FeZn5 in R32 / N12 (remark: not the ground state) / N(E) within ~0.2 eV of EF 0.671 states/eV per atom / spin polarization P close to the Fermi level -53.25 % / maximum site-projected spin moment 1.243 Bohr magnetons
MoCuAl2 in P4/mmm / r2SCAN meta-GGA / N(E) within ~0.2 eV of EF 0.327 states/eV per atom / mean magnitude of the group velocity on the Fermi surface 5.446 10⁵ m/s / spin polarization P close to the Fermi level 35.07 % / maximum site-projected spin moment 0.567 Bohr magnetons
Re3Si4 in I4/mmm / DFT-LDA / N(E) within ~0.2 eV of EF 0.383 states/eV per atom
Ti4Mo3Rh in Pmmm / DFT-LDA / N(E) within ~0.2 eV of EF 1.180 states/eV per atom
Hf2ScN in P63/mmc, +2.4% uniaxial strain along [11-20], other dimensions held / r2SCAN meta-GGA / N(E) within ~0.2 eV of EF 0.811 states/eV per atom / energy relative to the unstrained structure 7.888 meV per atom / uniaxial stress (+ tensile, − compressive) 5.817 GPa
SnSiGe2 in P3m1, at 3 GPa / r2SCAN meta-GGA / N(E) within ~0.2 eV of EF 0.056 states/eV per atom
hexagonal MoP, +3.6% shear strain between [11-20] and [0001] / optB88-vdW / N(E) within ~0.2 eV of EF 0.413 states/eV per atom / mean magnitude of the group velocity on the Fermi surface 5.882 10⁵ m/s / energy relative to the unstrained structure 9.185 meV per atom / shearing stress 5.542 GPa
NiAu2CuSn2 in Immm, at 4 GPa / r2SCAN meta-GGA / N(E) within ~0.2 eV of EF 0.391 states/eV per atom
Hf2PtH2 in I4/mmm / r2SCAN meta-GGA / N(E) within ~0.2 eV of EF 0.613 states/eV per atom / directionally averaged bare plasma frequency 5.403 eV / ab-plane unscreened plasma frequency 5.690 eV / Drude plasma frequency for light polarized along c 4.778 eV / (ρλ)_avg over directions 8.200 10⁻¹⁶ Ω m² / bulk resistivity × MFP, basal plane 7.714 10⁻¹⁶ Ω m²
Hf2IrAg in P4/mmm / DFT (PBEsol) / N(E) within ~0.2 eV of EF 0.737 states/eV per atom / mean magnitude of the group velocity on the Fermi surface 4.075 10⁵ m/s / Voigt–Reuss–Hill shear modulus 47.84 GPa / modulus of elasticity (Hill average) 131.7 GPa / c11 282.0 GPa / c12 105.5 GPa
YPd in Cmcm, +1.2% uniaxial strain along [010] / TPSS / N(E) within ~0.2 eV of EF 0.698 states/eV per atom / mean magnitude of the group velocity on the Fermi surface 4.672 10⁵ m/s
LaZn3Si in I4mm, on the lattice of LaZn3Al / r2SCAN+rVV10 / N(E) within ~0.2 eV of EF 0.316 states/eV per atom
hcp Co, +1.5% shear strain between [1-100] and [0001] / AM05 / N(E) within ~0.2 eV of EF 0.828 states/eV per atom / mean magnitude of the group velocity on the Fermi surface 3.528 10⁵ m/s / spin polarization P close to the Fermi level -62.97 % / maximum site-projected spin moment 1.681 Bohr magnetons / energy relative to the unstrained structure 0.842 meV per atom / shearing stress 1.719 GPa [lab value: unstrained Co (P63/mmc): ordered moment 1.71 μB (powder, for Co)]
Ag5Sn in P-62m, +2% biaxial strain in the (0001) plane / r2SCAN meta-GGA / N(E) within ~0.2 eV of EF 0.324 states/eV per atom / average in-plane stress (σxx + σyy)/2 (tensile > 0) 2.833 GPa
La2AlGa in Amm2 / DFT-LDA / N(E) within ~0.2 eV of EF 1.079 states/eV per atom / mean magnitude of the group velocity on the Fermi surface 2.219 10⁵ m/s
TaMo4N5 in Amm2 / OFR2 / N(E) within ~0.2 eV of EF 0.490 states/eV per atom
NbIr7 in Fm-3m, on the lattice of ZrIr7 / r2SCAN+SOC / N(E) within ~0.2 eV of EF 0.785 states/eV per atom
TiAu2Cd in Fm-3m / WC / N(E) within ~0.2 eV of EF 0.573 states/eV per atom / mean magnitude of the group velocity on the Fermi surface 4.683 10⁵ m/s
Ta2ZnAl in I4/mmm / HSE06 hybrid DFT / N(E) within ~0.2 eV of EF 0.396 states/eV per atom
VIr in P4/mmm, on the lattice of VNi / DFT-LDA / N(E) within ~0.2 eV of EF 0.895 states/eV per atom / mean magnitude of the group velocity on the Fermi surface 6.057 10⁵ m/s
MgSc2N in R-3m / HSE12s / N(E) within ~0.2 eV of EF 0.522 states/eV per atom / mean magnitude of the group velocity on the Fermi surface 3.278 10⁵ m/s
Mo6PtAg in Pm-3 / BEEF-vdW / N(E) within ~0.2 eV of EF 0.960 states/eV per atom
MgCu3B in Pm-3m, on the lattice of MgNi3B / DFT (PBEsol) / N(E) within ~0.2 eV of EF 0.304 states/eV per atom / directionally averaged bare plasma frequency 5.238 eV / (ρλ)_avg over directions 12.82 10⁻¹⁶ Ω m²
BaPt3 in R-3m, -1.5% uniaxial strain along [11-20] / BEEF-vdW / N(E) within ~0.2 eV of EF 0.609 states/eV per atom / mean magnitude of the group velocity on the Fermi surface 5.306 10⁵ m/s / energy relative to the unstrained structure 3.219 meV per atom / uniaxial stress (+ tensile, − compressive) -2.709 GPa